Calculated properties

Calculations on ZnNiCr4Se8 in F-43m with PET-OMat-S (machine-learned potential) yield a bulk modulus of 70 GPa.
With PET-OMat-S (machine-learned potential), we obtain for orthorhombic Na₃SbSe₂S₂ in No. 42 a bulk modulus of 17 GPa.
With MACE-MPA-0 (machine-learned potential), we obtain for IrNi2CuPtAl5 in Cm a bulk modulus of 140 GPa.
With PBE, we obtain for RhCuAl4 in I422 a bulk modulus of 116 GPa.
Calculations on rhombohedral ordered ZnSn₀.₅Ge₀.₅O₃ in No. 146 with LDA yield a bulk modulus of 186 GPa.
With PET-OMAD-S (machine-learned potential), we obtain for trigonal ordered InAs₀.₃₇₅P₀.₁₂₅Sb₀.₅ in No. 156 a bulk modulus of 46 GPa.
With MACE-MPA-0 (machine-learned potential), we obtain for rhombohedral K₂BiSbO₆ in No. 146 a bulk modulus of 62 GPa.
In experiments on BaSnO3 (Pm-3m), the bulk modulus is 176 GPa (cubic perovskite, powder, 300 K, high-pressure synchrotron x-ray diffraction). With MACE-MPA-0+D3(BJ) (machine-learned potential), we obtain for cubic BaSnO₃ in No. 221 a bulk modulus of 140 GPa.
Calculations on rhombohedral ScCrFeCoO₆ in No. 146 with PET-OMat-S (machine-learned potential) yield a bulk modulus of 184 GPa.
With PBEsol, we obtain for tetragonal ordered Zn₀.₂₅Cd₀.₂₅Hg₀.₅S in No. 111 a bulk modulus of 65 GPa.
With SevenNet-0 (machine-learned potential), we obtain for rhombohedral YLuSc₂O₆ in No. 146 a bulk modulus of 128 GPa.
With PET-OMat-S (machine-learned potential), we obtain for trigonal MnSiSb₂ in No. 156 a bulk modulus of 35 GPa.
Calculations on tetragonal Ag₂ReTcO₈ in No. 82 with r2SCAN yield a bulk modulus of 49 GPa.
Calculations on tetragonal V₂Fe₂BiSb in No. 115 with r2SCAN yield a bulk modulus of 164 GPa.
With SevenNet-l3i5 (machine-learned potential), we obtain for orthorhombic ordered RuP₀.₅As₀.₅ in No. 26 a bulk modulus of 143 GPa.
With PET-OMat-S+D3(BJ) (machine-learned potential), we obtain for hexagonal ordered GaTe₀.₅Se₀.₅ in No. 186 a bulk modulus of 28 GPa.